Computed values

With DFT-r2SCAN, we obtain for Cr2PoTe2 in C2/c a volume of 26.6 Å^3/atom. Calculations on TbMnSi in P4/nmm with DFT-r2SCAN yield a volume of 19.4 Å^3/atom. As measured, TbMnSi (P4/nmm) has a volume of 19.09 Å³/atom (diffraction). Calculations on Ti3RuGa2Ge3 in P21 with DFT-r2SCAN (remark: the magnetic order is undecided) yield a highest magnetic moment on any atom of 0.21 μB, a volume magnetization μ_0M of 0.03 T, a Fermi-level spin polarization magnitude of 10 % and an energy of the lowest non-ferromagnetic order relative to the ferromagnetic state of 0.0 meV per magnetic atom. Calculations on Y2Si in I4/mmm with DFT-r2SCAN (remark: the magnetic order is undecided) yield a highest magnetic moment on any atom of 0.12 μB, a volume magnetization μ_0M of 0.07 T, a Fermi-level spin polarization magnitude of 16 % and an energy of the lowest non-ferromagnetic order relative to the ferromagnetic state of 3 meV per magnetic atom. Calculations on V3Co2Pd2Cu in P4/mmm with DFT-PBEsol yield a total magnetic moment per atom of 0.00 μ_B/atom. With DFT-r2SCAN, we obtain for Tl2Ba2GeSe5 in P21 a ΔE_f of -1.15 eV/atom. With r2SCAN+rVV10, we obtain for BiIrS3 in Pnma a volume of 20.0 Å^3/atom. With DFT-PBEsol, we obtain for the (100) surface plane of LaCr2Th2N6 in I4/mmm an electron work function of 3.22 eV. Calculations on Y2ZnS4 in Pnma with DFT-r2SCAN yield a total magnetic moment per atom of 0.00 μ_B/atom. With DFT-r2SCAN, we obtain for InOsO4 in P2/c a B_0 of 193 GPa. Calculations on ZrAsTe in Immm (spin-restricted) with r2SCAN+rVV10 yield a ΔE_f of -1.04 eV/atom. With DFT-r2SCAN, we obtain for the (001) surface plane of Ba2Nb5O9 in P4/mmm a surface energy γ of 1.11 J m⁻².